r²SCAN predicts that CdCl6PTl (P312) has an E_f of -1.0 eV per atom.
r2SCAN+SOC gives Hf2Mo3Ta (Cmm2) an E_f of 0.1 eV per atom.
r2SCAN+D4 predicts that CsAgI2 (P4/nmm) has an E_f of -1.2 eV per atom.
r²SCAN gives Ga2AsN (Cm) an E_f of -0.3 eV per atom.
OFR2 gives Au3Bi2Ga (I4/mmm) an E_f of 0.0 eV per atom.
AM05 predicts that ordered Mg0.75Zn0.25Se (P-43m) has an E_f of -1.0 eV per atom.
r2SCAN+rVV10 gives Be3MgSeTe3 (R3m) an E_f of -0.6 eV per atom.
PBEsol predicts that B2Ba2CaS5Se (Cm) has an E_f of -1.4 eV per atom.
HSE06 predicts that Ag2YGaSe4 (I-4) has an E_f of -0.9 eV per atom.
SOGGA gives BaMgPd2 (R-3m) an E_f of -0.5 eV per atom.
r2SCAN+SOC predicts that As2Cu4Sr (R-3m) has an E_f of -0.4 eV per atom.
vdW-DF2 predicts that AlRh2Zn (P4/mmm) has an E_f of -0.8 eV per atom.
SevenNet-l3i5 (machine-learned potential) predicts that Br4Cs2InNa (P2/m) has an E_f of -1.5 eV per atom.
r²SCAN predicts that Ag3NaS4Sr2 (Cm) has an E_f of -1.2 eV per atom.
PBEsol gives MoPtNi2 (Pmm2) an E_f of -0.2 eV per atom.
PBEsol predicts that Au5Sr (F-43m) has an E_f of -0.4 eV per atom.
r2SCAN+D3(BJ) gives Al3InP3Sb (P3m1) an E_f of -0.5 eV per atom.
HSE06 predicts that NiPTe (P3m1) (remark: doubtful: it includes the strain energy of another functional's geometry) has an E_f of -0.1 eV per atom.
rVV10 gives Al2Ga2Se3Te3 (Cm) an E_f of -0.5 eV per atom.
PET-OMat-S (machine-learned potential) predicts that Ti4MoCo3 (P4/mmm) has an E_f of -0.3 eV per atom.
rev-vdW-DF2 predicts that Ag4Cd2GaIn (Cmmm) (remark: doubtful: it includes the strain energy of another functional's geometry) has an E_f of 0.0 eV per atom.
r2SCAN+D3(BJ) predicts that Cl6CsNb (R-3m) has an E_f of -1.8 eV per atom.
PBEsol gives CoIrW2 (P4/mmm) an E_f of -0.1 eV per atom.
r2SCAN+rVV10 gives V2AlC (R-3m) an E_f of -0.5 eV per atom. Experimentally, V2AlC (P63/mmc) has a formation enthalpy of -188 kJ/mol, or -0.488 eV per atom (give or take 0.037, at 298 K, from a reaction's equilibrium temperature).